DFT results

compound & symmetry & system & functional & volume [Å³ per atom] & experimental value \\
\hline
SnZnSb$_{2}$ & I$\bar{4}$2d, No. 122 & under biaxial strain of -1% in the (110) plane & GGA-PBEsol & 30.6 & - \\
WNb$_{10}$ & C2/m, No. 12 & - & HSEsol & 17.2 & - \\
IrU & P2$_{1}$/c, No. 14 & +4.5% uniaxial deformation along [010] & GGA-PBEsol & 19.8 & unstrained IrU (P21): volume = 20.57 Å³/atom (diffraction) \\
HgCu$_{2}$GeS$_{2}$Te$_{2}$ & C2, No. 5 & - & r²SCAN & 24.0 & - \\
In$_{3}$NaAs$_{2}$Se$_{2}$ & P$\bar{4}$m2, No. 115 & - & SG4 & 29.4 & - \\
D022 VNi3 & I4/mmm & - & r²SCAN & 10.9 & volume = 11.31 Å³/atom (diffraction) \\
YLiPo$_{2}$ & R$\bar{3}$m, No. 166 & - & PET-MAD-S 1.6 (machine-learned potential) & 30.6 & - \\
Zn$_{4}$CuIrBa$_{2}$ & Amm2, No. 38 & - & PET-MAD-S 1.6 (machine-learned potential) & 22.5 & - \\
Al$_{3}$Co$_{4}$Si & P4/mmm, No. 123 & - & GGA-PBEsol & 11.0 & - \\
Bi$_{2}$SnZn & Pmmn, No. 59 & +1% uniaxial deformation along [001] & r²SCAN & 27.6 & - \\
AlCrF$_{6}$ & Fm$\bar{3}$m, No. 225 & - & r²SCAN & 12.7 & - \\
GaIn$_{2}$BP$_{4}$ & I$\bar{4}$2m, No. 121 & - & MS1 & 20.4 & - \\
CuAu5In2 & Pmm2 & -2% biaxial strain in the (010) plane & r²SCAN & 17.8 & - \\
BeCd$_{6}$S$_{3}$Te$_{4}$ & R3m, No. 160 & under 2 GPa pressure & HSE & 28.0 & - \\
Np$_{3}$Se$_{4}$ & I$\bar{4}$3d, No. 220 & +1.2% uniaxial deformation along [001] & GGA-PBEsol & 22.4 & unstrained Np3Se4 (I-43d): volume = 24.56 Å³/atom (diffraction) \\
Cu$_{2}$AuLa & Amm2, No. 38 & - & SevenNet-l3i5 (machine-learned potential) & 19.4 & - \\
cubic NbBaO$_{3}$ & - & under 2 GPa pressure & GGA-PBEsol & 13.4 & NbBaO3 (Pm-3m) at ambient pressure: volume = 13.18 Å³/atom (diffraction) \\
GaPt$_{2}$Fe & I4/mmm, No. 139 & -2% uniaxial deformation along [001] & WC & 14.0 & - \\
Cd$_{4}$PbS$_{3}$Se$_{2}$ & C2/m, No. 12 & - & r²SCAN & 22.6 & - \\
TiMn$_{2}$ZnO$_{6}$ & R3, No. 146 & under biaxial strain of +0.75% in the (0001) plane & PET-OMat-S (machine-learned potential) & 10.9 & - \\
Sr2Co4CuSb3 & P-4m2 & - & SevenNet-l3i5 (machine-learned potential) & 19.5 & - \\
Ti$_{4}$ZrSe$_{10}$ & P$\bar{3}$m1, No. 164 & under 2 GPa pressure & HSE06+D3(BJ) & 20.0 & - \\
ScBiSn$_{2}$Se$_{2}$S$_{3}$ & Cm, No. 8 & under biaxial strain of +1.2% in the (001) plane & PET-OMat-S (machine-learned potential) & 27.9 & - \\
Mn$_{3}$BeTe$_{4}$ & P$\bar{4}$m2, No. 115 & - & GGA-PBEsol & 27.4 & - \\